Calculated properties

ordered Hf0.5Ti0.5O2(100) surface (I-4m2), film 3.9 angstroms in thickness / HSE06 / computed bandgap: 5.33 eV [measured: Hf0.5Ti0.5O2 (orthorhombic, Pbcn): optical gap = 3.42 eV (film, as deposited, indirect allowed transition, XPS Hf:Ti 0.48:0.52, optical absorption)]
Al2AsBi (R3m), (11-20) surface, 4.3 Å film / PBEsol / computed bandgap: 1.54 eV
1T-SnSSe, 2D sheet, 4L / HSE06 / computed bandgap: 1.10 eV [measured: SnSSe (alloy, P-3m1): band gap = 1.59 eV (nanostructure, diffuse reflectance)]
AlInScN3(11-20) surface (P3m1), film 9.4 angstroms in thickness / PBEsol / computed bandgap: 0.40 eV
ordered KCl0.5I0.5(11-20) surface (R-3m), film 6.8 angstroms in thickness / HSE06@PBE / computed bandgap: 4.57 eV
Mo3WTe2S6 (Pm) / HSE06@PBE / computed bandgap: 1.24 eV
CrTiH(010) surface (Amm2), film 6.4 angstroms in thickness / PBEsol (remark: doubtful) / computed bandgap: 0.00 eV
ordered Si0.5Ge0.5(11-20) surface (R-3m), H-terminated 5.9 Å slab / LDA / computed bandgap: 1.40 eV [measured: Si0.5Ge0.5 (alloy, amorphous): optical gap = 1.43 eV (film, hydrogenated a-Si,Ge:H, about 50 at.% Ge, magnetron sputtered, Tauc plot)]
Ga3As2Sb (P3m1) / RPBE / computed bandgap: 0.00 eV
3R-MoSe2, 2D sheet, 2L / HSE06@PBE / computed bandgap: 1.60 eV [measured: MoSe2 (3-layer polytype, R3m): optical gap = 1.4 eV (nanostructure, 2 layers, 4 K, photoluminescence)]
MoGeC2(11-20) surface (P3m1), film 6.4 angstroms in thickness / r2SCAN (remark: doubtful: so small a gap may close between the k-points) / computed bandgap: 0.02 eV
Ga3AlN2AsP (Cm) / revPBE+D3(BJ) / computed bandgap: 0.00 eV
SnZnCTe (R3m) / WC / computed bandgap: 0.00 eV
perovskite MgGeO3(001) surface (Pnma), film 5.0 angstroms in thickness / HSE06@PBE / computed bandgap: 3.93 eV [measured: bulk MgGeO3 (Pbca): optical gap = 5.68 eV (polycrystal, 295 K, diffuse reflectance)]
Ca2Mg2CdCuS6 (P31m) / rev-vdW-DF2 / computed bandgap: 0.00 eV
Au3In (Pmmn), (100) surface, 7.1 Å film / PBE / computed bandgap: 0.00 eV
InAg (C2/m) / PBE / computed bandgap: 0.00 eV
SnBaS2, (010) slab, t ≈ 12 Å, outermost Ba atoms replaced with Sr / HSE06@PBE / computed bandgap: 2.37 eV
PtSnS2Se2 (P2/m) / r²SCAN+D3(BJ) / computed bandgap: 0.92 eV
wurtzite GaP (P63mc), (11-20) surface, 3.8 Å film / PBEsol / computed bandgap: 1.91 eV [measured: GaP (wurtzite, P63mc): band gap = 2.13 eV (nanostructure, 4 K)]
GaAlCu2S4 (I-4) / HSE06 / computed bandgap: 2.43 eV
Ga2AlIn2As5 (P1) / vdW-DF / computed bandgap: 0.00 eV
NbFeO2Se2 (P2/m) / rev-vdW-DF2 / computed bandgap: 0.00 eV
SrBa3F4I4, 2D sheet / r2SCAN / computed bandgap: 4.81 eV
ZnSe(110) surface, film 8.1 angstroms in thickness / HSE06 / computed bandgap: 2.90 eV [measured: bulk ZnSe (F-43m): band gap = 2.8 eV (0 K)]
corundum-type Ga2O3(0001) surface, film 4.5 angstroms in thickness / HSE06@PBE / computed bandgap: 4.09 eV [measured: bulk Ga2O3 (α, corundum, R-3c): band gap = 5.1 eV]
CoAg (P4/mmm) / WC / computed bandgap: 0.00 eV
Si3C (Pmn21) / PBEsol / computed bandgap: 0.00 eV
HfSiO4(010) surface (Cmmm), film 6.6 angstroms in thickness / HSE06@PBE / computed bandgap: 3.97 eV [measured: bulk HfSiO4 (amorphous): band gap = 6.0 eV]
InSe (R3m), 2D sheet, 3L / r²SCAN+rVV10 / computed bandgap: 1.20 eV [measured: InSe (R3m): band gap = 1.67 eV (nanostructure, 3 layers, 300 K, Photoluminescence)]
SnCd4SiO8 (F-43m) / HSE06@PBE / computed bandgap: 2.14 eV
Sb2SeTe2 (R3m) / HSEsol / computed bandgap: 0.26 eV [measured: Sb2SeTe2 (alloy, R-3m): band gap = 0.38 eV (4.2 K, infrared transmission)]